Computed values

GaAlO3 in Cm (-4.5% biaxial strain in the (001) plane) was studied in HSE06@PBE, where its theoretical E_gap equals 5.37 eV. When GaAlO3 (alloy, R-3c) is measured, the band gap is 6.45 eV (film, XPS energy-loss onset).
tetragonal CdZn2S2Se in I-4m2 (+2% strain along the [100] axis, no transverse cell relaxation) was studied in DFT-r2SCAN, where its theoretical E_gap equals 1.76 eV.